First-principles data

Q: What does Tersoff (force field) give for ordered Si₀.₅Ge₀.₅ in P2₁/m, monoclinic (-1% (001) biaxial strain) (remark: without LO-TO splitting)?
A: The maximum zone-center phonon frequency (no LO-TO splitting) is 524 cm^-1.
When Si0.5Ge0.5 (diamond-type random alloy, Fd-3m) is measured, the highest zone-centre phonon is 490 cm⁻¹ (film, 300 K, Raman scattering).

Q: What does HSE give for Ag1 Cr1 O2 in C2/m, monoclinic?
A: The theoretical bandgap energy is 2.9 eV.
As measured, Ag1 Cr1 O2 (R-3m) has a band gap of 1.68 eV.

Q: What does PET-OMat-S (machine-learned potential) give for fluorite-type PtSn₂ in Fm3̄m, cubic (-1.6% (001) biaxial strain)?
A: The strain energy per atom is 3.065 meV atom⁻¹ and the average in-plane stress (tensile positive) is -1.436 GPa.

Q: What does GGA-PBE give for InAlO3 in R3c (+3% biaxial strain in the (0001) plane) (remark: doubtful)?
A: The harmonic mean of the directional hole effective masses is 2.148 m_0.

Task: estimate the DFT-LDA result for Cd1 O2 S1 Ti1 in P4/mmm, tetragonal (keeping the PbTiO₂S lattice).
Answer: theoretical bandgap energy 0.0 eV

Q: What does GGA-PBE give for face-centered cubic W?
A: The average volume per atom is 16 Å³ per atom.
In the lab, W (Im-3m) shows a volume of 15.85 Å³/atom (diffraction).

Task: estimate the PBE+U result for Zn6MnO8 in Fm-3m.
Answer: net magnetization 0.2 Bohr magnetons per atom

Q: What does optB88-vdW give for C2 Nb1 Si1 in P3m1, trigonal (P3m1 site ordering, fraction of unlike pairs = 38%) (remark: doubtful: it includes the strain energy of another functional's geometry)?
A: The E − E(P63mc ordering) is -32.33 meV atom⁻¹.

Q: What does MACE-MPA-0 (machine-learned potential) give for Cd1 Se4 V2 in Fd3̄m, cubic?
A: The E_f is -0.6 eV atom⁻¹.

Q: What does r²SCAN give for Ni2 Si1 in Fm3̄m, cubic?
A: The bulk modulus K is 185 GPa.
As measured, Ni2 Si1 (Pbnm, Pnma) has a bulk modulus of 147 GPa (third-order Birch-Murnaghan fit to 75 GPa, X-ray diffraction).

Task: estimate the PET-OMAD-S (machine-learned potential) result for Ir1 Si2 in Fm3̄m, cubic (+1.2% [001] uniaxial strain) (remark: without LO-TO splitting).
Answer: maximum zone-center phonon frequency (no LO-TO splitting) 309 cm^-1

Q: What does GGA-PBEsol give for Au6 Co1 Si1 in P4/mmm, tetragonal (keeping the CoPd₆Si lattice)?
A: The net magnetization is 0.0 Bohr magnetons per atom.

Task: estimate the DFT-LDA result for Ni6 P1 Sn2 in P6̄2m, hexagonal (keeping the Ni₆BSn₂ lattice).
Answer: theoretical bandgap energy 0.0 eV

Q: What does HSE give for Ca1 Ni1 O6 Si2 in C2/c, monoclinic?
A: The net magnetization is 0.2 Bohr magnetons per atom.

Q: What does GGA-PBEsol give for ZnCdFe4O8 in F-43m (remark: not the ground state)?
A: The crystal density is 5.719 g/cm3, the nearest-neighbor distance averaged over all atoms is 2.002 Å, the a is 8.502 Å and the average nearest-neighbor distance at the 6-coordinate Fe site is 2.012 Å.

Task: estimate the GGA-PBEsol result for ordered Mg₀.₂₅Zn₀.₃₇₅Cd₀.₃₇₅O in Pm, monoclinic.
Answer: me* 0.13 m_0

Q: What does DFT-LDA give for ScSbSe2Te in R3m (remark: without LO-TO splitting)?
A: The maximum zone-center phonon frequency (no LO-TO splitting) is 261 cm^-1.

Task: estimate the GGA-PBE result for Ni1 Pt1 Si2 in Pmc2₁, orthorhombic (-0.75% (001) biaxial strain).
Answer: a 3.449 Å, cell length b 5.817 Å, c-axis lattice parameter 5.443 Å, crystal density 9.427 g/cm3, nearest-neighbor distance averaged over all atoms 2.330 Å and minimum first-shell coordination distance d_min of Si 2.308 Å

Q: What does LDA (VWN) give for SnHgSeTe in Pmm2 (+4.5% uniaxial strain along [010], other dimensions held)?
A: The DOS near EF (about ±0.2 eV) is 0.215 states/eV per atom and the average Fermi velocity is 5.876 10⁵ m/s.

Task: estimate the HSE result for RbCdF3 in Pm-3m (on the lattice of CsCdF3).
Answer: theoretical lowest direct bandgap 6.338 eV

Task: estimate the GGA-PBEsol result for rutile NiF₂ in P4₂/mnm, tetragonal (remark: doubtful).
Answer: crystal density 5.037 g/cm3, nearest-neighbor distance averaged over all atoms 1.950 Å, a 4.560 Å, c-axis lattice parameter 3.066 Å and average nearest-neighbor distance at the 6-coordinate Ni site 1.979 Å
In experiments on it, the density is 4.82 g/cm³ (rutile) and a = 4.65, c = 3.083 Å (rutile).

Q: What does GGA-PBE give for Al3 As3 B3 Bi2 Sb1 in Cm, monoclinic?
A: The crystal density is 5.505 g/cm3, the nearest-neighbor distance averaged over all atoms is 2.262 Å, the a is 6.828 Å, the cell length b is 11.83 Å, the c-axis lattice parameter is 6.941 Å and the β angle of the conventional unit cell is 109.1 degrees.

Task: estimate the PBEsol+D3(BJ) result for CuInAsCl in R3m.
Answer: average Fermi velocity 4.036 10⁵ m/s

Q: What does rSCAN give for HgMn3Te4 in P-3m1 (spins ferromagnetic)?
A: The net magnetization is 1.5 Bohr magnetons per atom.

Task: estimate the GFN1-xTB (tight binding) result for ordered Si₀.₅Ge₀.₂₅Sn₀.₂₅ in P3m1, trigonal (-2% (0001) biaxial strain).
Answer: strain energy per atom 8.340 meV atom⁻¹ and average in-plane stress (tensile positive) -2.718 GPa

Task: estimate the r²SCAN result for ordered Ge₀.₂₅Si₀.₇₅ in P2/m, monoclinic (-0.8% (100) biaxial strain).
Answer: strain energy per atom 1.898 meV atom⁻¹ and average in-plane stress (tensile positive) -1.836 GPa

Task: estimate the r²SCAN result for B2 YAu in Pm3̄m, cubic.
Answer: bulk modulus K 94 GPa

Task: estimate the GGA-PBEsol result for Al1 N3 Sc2 in P3̄m1, trigonal.
Answer: average volume per atom 10 Å³ per atom

Q: What does GGA-PBEsol give for Ba1 O6 Sc2 Sn1 in P4/mmm, tetragonal?
A: The E_f is -2.4 eV atom⁻¹.

Task: estimate the GGA-PBE result for Mg5 O7 Zn2 in I4/mmm, tetragonal (ε = +2.4% along [001], all other strain components zero).
Answer: harmonic mean of the directional hole effective masses 0.861 m_0, strain energy per atom 3.854 meV atom⁻¹ and σ (uniaxial, tension positive) 5.343 GPa

Q: What does r²SCAN give for HfZr2N3 in I4/mmm (remark: doubtful: it includes the strain energy of another functional's geometry)?
A: The E_f is -2.0 eV atom⁻¹.

Task: estimate the GGA-PBEsol result for Co1 Cr1 O6 Sr2 in P4/mmm, tetragonal.
Answer: crystal density 5.861 g/cm3, nearest-neighbor distance averaged over all atoms 2.022 Å, a 5.388 Å, c-axis lattice parameter 3.730 Å and average nearest-neighbor distance at the 6-coordinate Cr site 1.861 Å